DFT results

| Compound | Space group | System | Functional | Remark | Result | measured |
|---|---|---|---|---|---|---|
| In₂TeSe | R3m | - | PBE+D3(BJ) | doubtful: the gap is so narrow that the bands may be crossed or inverted | computed lowest direct band-gap energy E_dir 0.047 eV | - |
| Cs2PtCl6 | Fm-3m | -0.75% uniaxial strain along [001] | PBE | - | V/N 32.9 Å^3/atom | unstrained Cs2PtCl6 (Fm-3m): volume 29.41 Å³/atom (diffraction) |
| Fe₁₃Ge₃ | Pm-3m | - | WC | doubtful: it includes the strain energy of another functional's geometry | formation energy per atom -0.10 eV/atom | - |
| Sn₂Ir | Fm-3m | pressurized to 2 GPa | PBE | - | near-Fermi-level density of states (DOS, window half-width ≈ 0.2 eV) 0.413 states/eV per atom; Fermi velocity averaged over the Fermi surface 7.846 10⁵ m/s | - |
| LaB₂O₄Cl | P-1 | pressurized to 4 GPa | LDA | - | computed bandgap energy 5.04 eV | - |
| Nb3AlC2 | P63/mmc | - | LDA | doubtful: it includes the strain energy of another functional's geometry | formation energy per atom -0.62 eV/atom | - |
| zinc-blende gallium antimonide | F-43m | at the lattice parameters of AlSb | LDA | without LO-TO splitting | ω_max(Γ) 220 1/cm | GaSb (F-43m): highest zone-centre phonon 226 cm⁻¹ (by Raman scattering, on a bulk sample) |
| HfZr2SiO8 | C2/m | -1% uniaxial strain along [100] | PBEsol | - | harmonic mean of the directional hole effective masses 2.502 m0; energy difference ΔE with respect to the unstrained lattice 0.566 meV per atom; σ_uniaxial (tensile > 0) -1.415 GPa | - |
| MgCa₃LiB₃N₆ | R-3m | +3.6% equibiaxial strain in (0001) | PBEsol | - | energy difference ΔE with respect to the unstrained lattice 18.80 meV per atom; mean in-plane stress (negative in compression) 6.692 GPa | - |
| InPtRuSb | Cm | - | SevenNet-l3i5 (machine-learned potential) | without LO-TO splitting | ω_max(Γ) 191 1/cm | - |
| Al₂Ni₅Pt | R-3m | pressurized to 4 GPa | PBE | - | V/N 11.9 Å^3/atom | - |
| NiCo₃Si₈ | Pm-3m | +2.4% strain applied along the [001] axis | WC | - | computed bandgap energy 0.00 eV | - |
| manganese | Fm-3m | - | PBEsol | - | near-Fermi-level density of states (DOS, window half-width ≈ 0.2 eV) 1.453 states/eV per atom; Fermi velocity averaged over the Fermi surface 4.118 10⁵ m/s; shear modulus (VRH average) 141.0 GPa; modulus of elasticity (Hill average) 367.5 GPa; elastic tensor component C11 426.7 GPa; elastic tensor component C12 252.9 GPa | Mn (I-43m): Young's modulus 200 GPa (293 K); Mn (complex cubic, I-43m): shear modulus 82.6 GPa (polycrystal) |
| SiGe₇ | Pmm2 | - | PBE+rVV10L | doubtful: it includes the strain energy of another functional's geometry | formation energy per atom 0.01 eV/atom | - |
| SnGeSi4 | Cm | +0.8% uniaxial strain along [100] | r2SCAN | - | cell parameter a 11.22 Å; b lattice parameter 3.978 Å; unit-cell parameter c 13.23 Å; mass density 3.415 g/cm3; average nearest-neighbor distance 2.401 Å; d_min(Si–first shell) 2.327 Å | - |
| sodium lanthanum titanate | I-42m | under +1.5% shear between [110] and [001] | PBEsol | doubtful: the cells may differ in a second way, such as a distortion that only some of them made, so their differences needn't come from the stated change | average nearest-neighbor distance 2.017 Å; d_min(O–first shell) 1.901 Å; distance from O to its farthest first-shell neighbor 1.986 Å | - |